Calculated properties

DFT (PBEsol) run on double perovskite Ba₂ScNbO₆ (remark: doubtful) finished: CBM effective mass = 0.61 m₀
HSE06@PBE run on NbS2Cl2, sheet finished: ionization potential (IP) = 6.02 eV
DFT (PBEsol) run on zinc blende CuBr (remark: doubtful) finished: elastic stiffness constant C11 = 63.89 GPa, elastic stiffness constant C12 = 50.17 GPa, Hill-averaged Poisson ratio = 0.393, isotropic aggregate V_P = 3.622 km/s [expt.: C11 43.5 GPa, C12 34.9 GPa, longitudinal speed of sound 3.33 km/s (single crystal, low temperature, resonant Brillouin scattering)]
DFT (PBE) run on orthorhombic MnRh₃Pd₃P₄ (Amm2) finished: maximum site-projected spin moment = 3.760 μB
PET-OMAD-S (machine-learned potential) run on monoclinic HfTi₃O₈ (Pm), under biaxial strain of +1% in the (001) plane finished: E_strain = 0.589 meV/atom, mean biaxial stress (tension positive) = 0.523 GPa
PBE+D3(BJ) run on CsCl-type RbBr (Pm-3m) finished: calculated E_g^dir = 4.279 eV [expt.: RbBr (rock salt, Fm-3m): band gap 7.2 eV (mostly low-temperature values)]
DFT (PBE) run on monoclinic Zn₂SnGeN₄ (Pc) finished: average volume per atom = 12.8 Å³/atom
SevenNet-l3i5 (machine-learned potential) run on tetragonal CaSrSn₂Se₆ (P4/mmm) finished: average volume per atom = 29.0 Å³/atom
DFT (PBE) run on tetragonal Ge₂TeS (P4/mmm) finished: average volume per atom = 24.0 Å³/atom
DFT (PBEsol) run on monoclinic ZrSiO₄ (P2) finished: average volume per atom = 18.9 Å³/atom [expt.: ZrSiO4 (I41/amd): volume 10.94 Å³/atom (diffraction)]
MACE-MPA-0 (machine-learned potential) run on PbNbAsO6 (P312) finished: average volume per atom = 14.3 Å³/atom
DFT-LDA run on orthorhombic TaNbP₂ (Pmm2), +1.6% uniaxial strain parallel to [010] (remark: doubtful) finished: mean magnitude of the group velocity on the Fermi surface = 3.327 10⁵ m/s